aluminum tantalate (P-4m2, #115), 4.5 GPa; RPBE; cell volume per atom 10.0 Å^3/atom [experimental value: AlTaO4 (C2/m) at ambient pressure: volume = 11.73 Å³/atom (diffraction)]
ScIn2GaO6 (R3), -0.8% uniaxial strain along [11-20]; MACE-MPA-0+D3(BJ) (machine-learned potential); cell volume per atom 11.8 Å^3/atom
MgZnO2 (Pm), +1% biaxial strain in the (010) plane; GGA-PBEsol; cell volume per atom 12.0 Å^3/atom
AgInSn2 (P-6m2, #187), uniaxial strain ε = -3% along [11-20]; TPSS; cell volume per atom 26.0 Å^3/atom
CoNiO2 (P2/m, #10), (001) biaxial strain, ε = -2.4%; SevenNet-l3i5 (machine-learned potential) (remark: doubtful: it relaxed to a cell whose proportions differ from the given one's by over 8%); cell volume per atom 9.3 Å^3/atom
HgZnTe2 (P3m1); LAK; cell volume per atom 33.9 Å^3/atom
ordered W0.6Mo0.4 (Fmmm, #69), (001) biaxial strain, ε = +1%; PET-OMat-S (machine-learned potential); cell volume per atom 16.2 Å^3/atom
ordered MgSn0.5Si0.5As2 (I-4, #82), (110) biaxial strain, ε = -3%; PET-OMAD-S (machine-learned potential); cell volume per atom 24.6 Å^3/atom
AgScO2 (P4/mmm); LDA; cell volume per atom 13.1 Å^3/atom
TaW2N3 (R32, #155), (0001) biaxial strain, ε = +3%; MACE-MPA-0 (machine-learned potential); cell volume per atom 10.5 Å^3/atom
HfWC2 (R-3m, #166); PW91; cell volume per atom 11.4 Å^3/atom
ordered Sn0.5Si0.5C (P3m1, #156); PET-OMat-S (machine-learned potential); cell volume per atom 13.4 Å^3/atom